First-principles data

compound, symmetry, case, method, remark, result, observed
Hf2S2Se4Zr, -, sheet, optB86b-vdW, -, directionally averaged hole effective mass (harmonic mean) 0.204 m0, -
GeBiSb3Te7, P3m1, "+3% biaxial strain in the (0001) plane, other dimensions held", GLLB-SC, -, calculated bandgap 0.47 eV, -
CrFeLuO4, R3m, "+3.6% uniaxial strain along [0001], other dimensions held", PBE, -, DOS within ~0.2 eV of E_F 0.669 states/eV per atom; degree of spin polarisation around E_F -59.07 %; largest single-site spin moment (m_max) 3.698 Bohr magnetons; E(ε) − E(0) 10.61 meV per atom; uniaxial stress σ (positive in tension) 7.500 GPa, -
triclinic bismuth niobate, -, -, PBEsol, without LO-TO splitting, highest-frequency Γ mode without LO–TO splitting 863 cm⁻¹, "highest zone-centre phonon = 900 cm⁻¹ (powder, Raman scattering at room temperature)"
Cr2Ta, P63/mmc, at 5 GPa, SevenNet-l3i5 (machine-learned potential), without LO-TO splitting, highest-frequency Γ mode without LO–TO splitting 355 cm⁻¹, -
Cl6NaPb2Rb, P4/mmm, at 6 GPa, LDA, -, directionally averaged hole effective mass (harmonic mean) 0.497 m0, -
AlBN2, P3m1, -4.5% biaxial strain in the (0001) plane, LDA, -, calculated bandgap 3.28 eV, -
BiSb3Te6, R3m, -1% biaxial strain in the (0001) plane, SevenNet-0+D3(BJ) (machine-learned potential), -, E(ε) − E(0) 0.955 meV per atom; mean in-plane stress (negative in compression) -0.492 GPa, -
Br3ClCs4, Cmmm, -0.5% biaxial strain in the (001) plane, PET-MAD-S 1.6 (machine-learned potential), -, E(ε) − E(0) 0.227 meV per atom; mean in-plane stress (negative in compression) -0.175 GPa, -
Be2Cd3S6Zn, P1, -, PBEsol, -, calculated smallest valence-to-conduction band gap at the same k-point 1.907 eV, -
Cd2Te3Zn, Cmc21, +2% biaxial strain in the (010) plane, PBEsol, -, directionally averaged hole effective mass (harmonic mean) 0.168 m0; E(ε) − E(0) 5.151 meV per atom; mean in-plane stress (negative in compression) 1.369 GPa, -
GePtZr, F-43m, at 2 GPa, LDA, -, volume 18.5 Å3/atom, "GePtZr (Pnma) at ambient pressure: volume = 16.91 Å³/atom (295 K, diffraction)"